First-principles data

- hexagonal iron mononitride (P63mc): DFT-HSE06 theoretical band gap 2.13 eV
- LiGaGe2Si5As2 (P31m): DFT-HSE06 theoretical band gap 1.15 eV
- triclinic B4 Ge1 O14 Si1 Sr4 (P1): DFT-HSE06 theoretical band gap 6.41 eV
- tetragonal Cu3 Ge1 Pt4 (I4/mmm): DFT-r2SCAN theoretical band gap 0.00 eV
- trigonal Be2 H6 Mg1 (P-31m): DFT-HSE06 theoretical band gap 4.08 eV
- monoclinic B4 Ba3 Be4 O21 Si4 (P21): G0W0 with spin-orbit coupling theoretical band gap 9.26 eV
- trigonal calcium peroxide (P3121): DFT-HSE06 theoretical band gap 5.42 eV
- tetragonal Ca1 F4 Zn1 (I41/a): DD-r2SCANH with spin-orbit coupling theoretical band gap 11.16 eV
- monoclinic lithium peroxide (C2/m): DFT-HSE06 theoretical band gap 4.90 eV; vs measured: Li2O2 (P63/mmc): optical gap 3.0 eV (powder, 295 K, UV/Vis diffuse reflectance)
- orthorhombic Cd2 S1 Se2 Zn1 (Cmc21): DD-RSH-CAM with spin-orbit coupling theoretical band gap 2.50 eV
- monoclinic In1 Nb2 O6 (C2/m): DFT-r2SCAN theoretical band gap 0.00 eV
- PbBrCl (Pnma): DD-r2SCANH with spin-orbit coupling theoretical band gap 4.33 eV